DFT results

crystal, space group, method, volume [Å³/atom], lab value
orthorhombic strontium iodide (SrI2), Pnnm, r²SCAN+rVV10, 46, SrI2 (Pbca): volume 41.18 Å³/atom (diffraction)